According to r2SCAN+D3(BJ), HfSiO4 [I41/amd] (remark: without LO-TO splitting) has a maximum zone-center phonon frequency (no LO-TO splitting) of 1034 cm-1. Measurements on it find a highest zone-centre phonon of 1018 cm⁻¹ (Raman spectroscopy).

According to rev-vdW-DF2, Y3Ag2Al [P4/mmm] has a volume of 23.6 Å³/atom.

At the HSE06 level, CsCl-type PdIn (+2% (111) biaxial strain, out-of-plane dimension fixed) shows a lowest Γ-point phonon frequency excluding acoustic modes (imaginary reported as negative) of 116.3 cm-1.

At the PET-MAD-S 1.6 (machine-learned potential) level, Mo2Si [P-62m] shows a volume of 14.6 Å³/atom.